DFT results

GaInS3 (space group No. 160), share: 15 by PBE0 with 15% exact exchange → energy gap E_g from PBE0 with a mixing parameter of 15% 1.99 eV [measured: GaInS3 (P61): band gap = 2.73 eV (imaging spectroscopic ellipsometry)]